Calculations on HfScN2 in P63/mmc with HSE12s+SOC yield a density of states within about 0.2 eV of the Fermi energy of 0.224 states/eV per atom. With AM05+SOC, we obtain for FeSe (ferrous selenide) in P63/mmc a density of states within about 0.2 eV of the Fermi energy of 1.044 states/eV per atom, a largest atomic spin magnetic moment of 1.688 Bohr magnetons and a largest absolute orbital contribution to an atom's magnetic moment of 0.071 Bohr magnetons. With DFT-r2SCAN, we obtain for Ca2Rh3Ni in R-3m (+2% uniaxial strain along [1-100]) a density of states within about 0.2 eV of the Fermi energy of 0.815 states/eV per atom, a total energy per atom referenced to zero strain of 2.921 meV per atom and a uniaxial stress σ (positive in tension) of 2.819 GPa. With DFT (LDA), we obtain for Cd2Pt in Cmcm a density of states within about 0.2 eV of the Fermi energy of 0.343 states/eV per atom. Calculations on Al3CuCa3Si2 in P-62m with HSEsol+SOC yield a density of states within about 0.2 eV of the Fermi energy of 0.182 states/eV per atom. With DFT-r2SCAN, we obtain for SnAu3Sr2 in R-3m a density of states within about 0.2 eV of the Fermi energy of 0.404 states/eV per atom, a Drude ħω_p (rms average over x, y and z) of 5.323 eV, a bare in-plane plasma frequency ω_p,ab of 4.711 eV, a bare c-axis plasma frequency ω_p,c of 6.372 eV, a product of resistivity and electron mean free path, averaged over directions of 15.02 10⁻¹⁶ Ω m² and an in-plane ρ_0 × λ (⊥ c) of 18.11 10⁻¹⁶ Ω m². With DFT (LDA), we obtain for InGa3Sb2As2 in R3m a density of states within about 0.2 eV of the Fermi energy of 0.034 states/eV per atom. With DFT-HSE06, we obtain for ordered Sn0.5Ge0.25Si0.25 in Pmm2 (pressurized to 2 GPa) a density of states within about 0.2 eV of the Fermi energy of 0.013 states/eV per atom. With DFT-r2SCAN, we obtain for W3VCN3 in Amm2 a density of states within about 0.2 eV of the Fermi energy of 0.408 states/eV per atom. Calculations on Si4C3Ge in P-43m (pressurized to 4 GPa) with DFT-PBEsol yield a density of states within about 0.2 eV of the Fermi energy of 0.146 states/eV per atom. With DFT-PBEsol, we obtain for TaPd2 in Immm (-2.25% biaxial strain in the (100) plane, other dimensions held) a density of states within about 0.2 eV of the Fermi energy of 0.553 states/eV per atom, a ⟨v_F⟩ of 5.348 10⁵ m/s, a total energy per atom referenced to zero strain of 28.16 meV per atom and a half-trace of the in-plane stress tensor (compression negative) of -13.94 GPa. Calculations on Pd2MgBa in R-3m with DFT-PBEsol yield a density of states within about 0.2 eV of the Fermi energy of 0.423 states/eV per atom, a ⟨v_F⟩ of 5.242 10⁵ m/s, a G_H of 22.32 GPa, an aggregate Young's modulus Y (VRH) of 57.13 GPa, an elastic modulus C11 of 86.56 GPa and an elastic modulus C12 of 27.03 GPa. With DFT-r2SCAN, we obtain for AuCu2In in P4/mmm (on the lattice of AuAg2In) a density of states within about 0.2 eV of the Fermi energy of 0.305 states/eV per atom and a ⟨v_F⟩ of 11.28 10⁵ m/s. Calculations on ZnMgSi in F-43m (cell parameters taken from MgZnGa) with AM05 yield a density of states within about 0.2 eV of the Fermi energy of 0.189 states/eV per atom and a ⟨v_F⟩ of 7.724 10⁵ m/s. With DFT-PBEsol, we obtain for AgLi3Te in P63/m a density of states within about 0.2 eV of the Fermi energy of 0.290 states/eV per atom. Calculations on AuCoP in P4/nmm (on the lattice of RhCoP) with DFT-PBEsol yield a density of states within about 0.2 eV of the Fermi energy of 0.758 states/eV per atom. With DFT-PBEsol, we obtain for V (vanadium metal) in P6/mmm a density of states within about 0.2 eV of the Fermi energy of 1.170 states/eV per atom, a ⟨v_F⟩ of 3.587 10⁵ m/s, a Drude ħω_p (rms average over x, y and z) of 6.261 eV, a bare in-plane plasma frequency ω_p,ab of 5.167 eV, a bare c-axis plasma frequency ω_p,c of 8.013 eV and a product of resistivity and electron mean free path, averaged over directions of 5.572 10⁻¹⁶ Ω m². As measured, V (Im-3m) has a plasma energy of 4.92 eV (from infrared Drude fit, optical) and a plasma energy of 5.29 eV (from infrared Drude fit, optical). With OFR2, we obtain for Ir7Ag in P4/mmm a density of states within about 0.2 eV of the Fermi energy of 0.873 states/eV per atom. With DFT-HSE06, we obtain for InSc3O in Pm-3m a density of states within about 0.2 eV of the Fermi energy of 0.496 states/eV per atom. With DFT-HSE06, we obtain for TaMo3N4 in P-3m1 a density of states within about 0.2 eV of the Fermi energy of 0.273 states/eV per atom, a G_H of 247.9 GPa, an aggregate Young's modulus Y (VRH) of 613.1 GPa, an elastic modulus C11 of 677.2 GPa, an elastic modulus C12 of 235.9 GPa and an elastic modulus C13 of 211.9 GPa. With DFT-HSE06, we obtain for ZnPd4La in Cmmm a density of states within about 0.2 eV of the Fermi energy of 0.283 states/eV per atom. With WC, we obtain for hexagonal FeGe in P6/mmm (-3.6% uniaxial strain along [1-100], other dimensions held) a density of states within about 0.2 eV of the Fermi energy of 0.758 states/eV per atom, a spin polarisation of the electronic states near the Fermi level of -52.13 % and a largest atomic spin magnetic moment of 1.574 Bohr magnetons. Experiment gives unstrained FeGe (B35-type hexagonal kagome (CoSn type), P6/mmm) an ordered moment of 1.5 μB (single crystal, for Fe, neutron scattering). Calculations on Mo5HfGe2 in P-4m2 with DFT (LDA) yield a density of states within about 0.2 eV of the Fermi energy of 0.463 states/eV per atom. Calculations on IrV in I41/amd (cell parameters taken from TaIr) with DFT-r2SCAN yield a density of states within about 0.2 eV of the Fermi energy of 0.988 states/eV per atom, a ⟨v_F⟩ of 2.807 10⁵ m/s, a Drude ħω_p (rms average over x, y and z) of 4.275 eV, a bare in-plane plasma frequency ω_p,ab of 4.385 eV, a bare c-axis plasma frequency ω_p,c of 4.047 eV and a product of resistivity and electron mean free path, averaged over directions of 10.67 10⁻¹⁶ Ω m². Calculations on Sn2SiGe3 in P3m1 with HSE03 yield a density of states within about 0.2 eV of the Fermi energy of 0.029 states/eV per atom. With DFT-PBEsol, we obtain for Mn4ZrMg in F-43m a density of states within about 0.2 eV of the Fermi energy of 1.221 states/eV per atom, a G_H of 71.27 GPa, an aggregate Young's modulus Y (VRH) of 190.7 GPa, an elastic modulus C11 of 278.8 GPa, an elastic modulus C12 of 153.9 GPa and an elastic modulus C44 of 77.83 GPa. With optPBE-vdW, we obtain for Pb2CdSnTe4 in P4mm (-1.6% biaxial strain in the (110) plane) a density of states within about 0.2 eV of the Fermi energy of 0.114 states/eV per atom, a total energy per atom referenced to zero strain of 6.171 meV per atom and a half-trace of the in-plane stress tensor (compression negative) of -1.858 GPa. With DFT-r2SCAN, we obtain for Mg2ScGe in P4/mmm a density of states within about 0.2 eV of the Fermi energy of 0.343 states/eV per atom, a ⟨v_F⟩ of 6.716 10⁵ m/s, a Drude ħω_p (rms average over x, y and z) of 4.832 eV, a bare in-plane plasma frequency ω_p,ab of 5.064 eV, a bare c-axis plasma frequency ω_p,c of 4.331 eV and a product of resistivity and electron mean free path, averaged over directions of 15.41 10⁻¹⁶ Ω m². With optPBE-vdW, we obtain for hexagonal zirconium(II) oxide a density of states within about 0.2 eV of the Fermi energy of 0.043 states/eV per atom. With DFT-HSE06, we obtain for Sc6Mg2C in Fm-3m a density of states within about 0.2 eV of the Fermi energy of 0.541 states/eV per atom, a G_H of 41.79 GPa, an aggregate Young's modulus Y (VRH) of 102.8 GPa, an elastic modulus C11 of 91.56 GPa, an elastic modulus C12 of 49.37 GPa and an elastic modulus C44 of 65.85 GPa. With MS-PBEl, we obtain for CdInIr2 in P4/mmm a density of states within about 0.2 eV of the Fermi energy of 0.276 states/eV per atom and a ⟨v_F⟩ of 8.424 10⁵ m/s. With vdW-DF-cx, we obtain for Ba2AgCuP2 in P-6m2 a density of states within about 0.2 eV of the Fermi energy of 0.086 states/eV per atom.